HSE run on zinc metasilicate ilmenite finished: calculated minimum vertical band gap = 6.134 eV
HSE run on BaSrPtO₃ (space group C2/m) finished: calculated minimum vertical band gap = 2.119 eV
r²SCAN run on AgHg2BSe4 (space group I-4), -1.6% biaxial strain in the (001) plane finished: calculated minimum vertical band gap = 0.148 eV
GW (G₀W₀@r²SCAN) run on zirconium diselenide (ZrSe₂) (space group Pbca) finished: calculated minimum vertical band gap = 1.306 eV; vs experimental value: ZrSe2 (P-3m1): smallest direct gap 1.61 eV
GGA-PBEsol run on Ge₂Si (space group P3m1), -1.5% biaxial strain in the (0001) plane finished: calculated minimum vertical band gap = 0.840 eV
HSE run on Mg₂ZnCdTe₄ (space group I-4) finished: calculated minimum vertical band gap = 2.535 eV
GLLB-SC run on Ca₂PBr (space group R-3m) finished: calculated minimum vertical band gap = 3.473 eV
LC-ωPBE run on MgZnSn₂As₄ (space group I-4), +2% biaxial strain in the (100) plane, other dimensions held finished: calculated minimum vertical band gap = 5.176 eV, strain energy = 9.762 meV atom⁻¹, average in-plane stress (tensile positive) = 2.965 GPa